DFT results

DFT-PBEsol predicts that S8Sn3V (R-3m, no. 166) has a density of states within about 0.4 eV of the Fermi energy of 0.417 states/eV per atom, a spin polarisation in the vicinity of the Fermi level of 53.41 % and a largest local spin magnetic moment μ_spin of 0.830 μ_B.

SCAN+rVV10 predicts that Fe3S4 (P63/m, no. 176) has a magnetization M of 1.50 μB/atom. When Fe3S4 (Fd-3m) is measured, the saturation moment per atom is 0.4843 μB (powder, 10 K, magnetometry).

DFT (r2SCAN) predicts that the (110) surface of Sr3YZn4 (P4/mmm) (10.6 Å film) has a density of states within about 0.2 eV of the Fermi energy of 0.819 states/eV per atom.

r2SCAN+SOC predicts that Au4NbTa2Zr3 (Amm2, no. 38) (remark: doubtful: it includes the strain energy of another functional's geometry) has a ΔH_mix relative to Nb2TaAu2 (I4/mmm) and Zr2TaAu2 (I4/mmm) of -0.420 meV per atom.

HISS predicts that a Li2O(001) slab (P42/mnm, no. 136) (9.2 Å thick film) has an electron affinity χ of 1.24 eV.

PET-MAD-S 1.6 (machine-learned potential) predicts that MnP-type TeZr (Pnma, no. 62) has a V/N of 24.9 Å^3/atom. As measured, it has a volume of 24.20 Å³/atom (293 K, diffraction).

DFT-PBEsol predicts that a substitutional molybdenum impurity at the vanadium site in SiV6W (Pm-3, no. 200) (sublattice concentration 1/24) has a substitution energy E_sub of 0.03 eV.

HSE12s+SOC gives an In2Sn7(10-11) slab (P-31m, no. 162) (8.5 Å thick film) (remark: doubtful: it includes the strain energy of another functional's geometry) an E_surf of 0.37 J m-2.

B3LYP gives Ag2CdS4Si (Pmn21, no. 31) a calculated largest gap near EF of 2.382 eV, a calculated ε(lowest unoccupied) − ε(highest occupied) of 2.382 eV, a Voigt–Reuss–Hill shear modulus of 18.66 GPa, an isotropic Young's modulus in the Voigt–Reuss–Hill (VRH) scheme of 49.88 GPa and a Poisson's ratio (Voigt–Reuss–Hill average) of 0.337. Experiment gives Ag2CdS4Si (Pmn21) a band gap of 2.56 eV (powder, diffuse reflectance).

hybrid DFT (HSE06) predicts that Al2IrRu3Ta2 (P4mm, no. 99) has a density of states within about 0.4 eV of the Fermi energy of 0.399 states/eV per atom.

DFT-PBEsol predicts that Sr6HfO8 (Fm-3m) has an enthalpy of formation of -3.00 eV per atom.

r2SCAN+rVV10 predicts that a substitutional indium impurity at the cadmium site (site 1 of 2) in Cd3MgTe4 (I-42m, no. 121) (sublattice concentration 1/12) has a calculated largest gap near EF of 1.211 eV and a calculated ε(lowest unoccupied) − ε(highest occupied) of 0.000 eV.